First-principles data

| Crystal | Symmetry | Theory | Lattice constant a [Å] | observed |
|---|---|---|---|---|
| Bi13O20 (bismuth oxide) | I23 | GGA-PBE | 10.47 | a = 10.25 Å (diffraction) |